Computed values

Crystal  Symmetry  Case  Functional  Remark  Result  experiment
alpha-PbCsI$_{3}$  -  -  PBE  -  volume per atom 53 A^3/atom  PbCsI3 (Pnma): volume 47.46 Å³/atom (295 K, diffraction)
ZnSiN$_{2}$  P3m1, #156  -  r2SCAN  doubtful: it includes the strain energy of another functional's geometry  heat of formation -0.6 eV per atom  -
Ag$_{3}$Co  Cmmm, #65  -  PBEsol  -  heat of formation 0.3 eV per atom  -
InGaPAs  R3m  -  GFN1-xTB (tight binding)  -  volume per atom 24 A^3/atom  -
Bi2Sr2CaCu2O8  I4/mmm  -  r2SCAN  doubtful  density of states within about 0.4 eV of the Fermi energy 0.156 states/eV per atom  -
L12 AuPd$_{3}$  -  -  PBE  -  lowest q = 0 optical phonon frequency ν$_{opt}$ (minus sign if imaginary) 118.4 1/cm  -
SiO2  Fd-3m  +2.4% uniaxial strain along [111]  PBE  -  volume per atom 17 A^3/atom  unstrained SiO2 (Fd-3m): volume 15.04 Å³/atom (diffraction)
PtZrS$_{4}$  P2/m, #10  +3% [010] uniaxial strain  PBE+D3(BJ)  -  unit-cell edge length a 5.548 Å; b 3.717 Å; lattice parameter c 5.785 Å; mass density 5.784 g/cm³; mean NN distance 2.458 Å; minimum first-shell coordination distance d$_{min}$ of Zr 2.540 Å  -